DFT results

| Formula | Space group | Functional | Volume [Å³ per atom] | measured |
|---|---|---|---|---|
| Co₃O₈V₃ | No. 166 | DFT (r2SCAN) | 10 | - |
| HgS₂V | No. 13 | DFT (r2SCAN) | 21 | - |
| Ba₂CeO₆Zr | No. 12 | r²SCAN+U | 16 | - |
| Cl₃InNi | No. 221 | HSE06+D3 | 22 | - |
| AgCs₂F₆Mg | No. 123 | DFT (r2SCAN) | 16 | - |
| FPdSrTe | No. 129 | DFT (r2SCAN) | 21 | - |
| gallium monoarsenide | - | DFT (PBE) | 24 | volume = 22.59 Å³/atom (diffraction) |
| LuAlB4 | Pbam | DFT (r2SCAN) | 10 | volume = 9.80 Å³/atom (diffraction) |
| Ga₃LaMn | No. 129 | DFT (r2SCAN) | 20 | - |
| Hg₁₂Te₇ | No. 38 | DFT (r2SCAN) | 34 | - |
| F₄LiMoN₂ | No. 82 | DFT (r2SCAN) | 14 | - |
| PdRuSb₆ | No. 12 | DFT (r2SCAN) | 26 | - |
| HIMgS | No. 186 | r²SCAN+rVV10 | 23 | - |
| BiCsSr | No. 62 | r²SCAN+rVV10 | 45 | - |
| cubic rubidium tribromoplumbate | No. 221 | HSEsol | 40 | - |
| Cs₂F₆KV | No. 225 | r²SCAN+U | 18 | volume = 18.51 Å³/atom (diffraction) |
| cubic dimanganese trioxide | - | r²SCAN+U | 11 | volume = 10.43 Å³/atom (diffraction) |
| Cs2MnGeCl6 | Fm-3m | DFT (r2SCAN) | 28 | - |
| AgSnTm | No. 189 | DFT (r2SCAN) | 23 | - |
| AlF₆LiRb₂ | No. 164 | DFT (r2SCAN) | 15 | - |
| KLaO₂ | No. 194 | DFT (r2SCAN) | 18 | KLaO2 (R-3m): volume = 18.49 Å³/atom (diffraction) |
| TlSe-type In₀.₅Ga₀.₅Te | - | DFT (r2SCAN) | 31 | - |
| InPdTb | No. 189 | DFT (PBE) | 22 | - |
| tetragonal BaO2 | I4/mmm | DFT (r2SCAN) | 17 | volume = 16.33 Å³/atom (diffraction) |